DFT results

Crystal & Space group & System & Theory & Remark & Result & experiment \\
\hline
ordered Cd0.5Zn0.5O & P3m1 & +0.75% isotropic strain within the (0001) plane & DFT-PBE & without LO-TO splitting & maximum zone-center phonon frequency (no LO-TO splitting) 502 cm-1 & - \\
wurtzite InN & P63mc & - & DFT (LDA) & doubtful & C44 48.73 GPa; νH 0.330; calculated Vickers hardness (empirical relation) 8.377 GPa; polycrystalline longitudinal sound velocity 5.584 km/s; polycrystalline shear wave velocity 2.814 km/s; elastic Debye temperature θD 378.7 K & Vickers hardness = 11.2 GPa, Debye temperature = 660 K (calorimetric, fit over narrow temperature range, heat capacity Debye fit); InN (P63mc): C44 = 55 GPa (film, grazing-incidence inelastic x-ray scattering) \\
SnPt2S6 & P-3m1 & - & optB88-vdW & - & calculated lowest direct bandgap 1.093 eV & - \\
HfZr2TaSe8 & C2/m & - & r²SCAN+D3(BJ) & - & calculated VBM–CBM gap 0.0 eV & - \\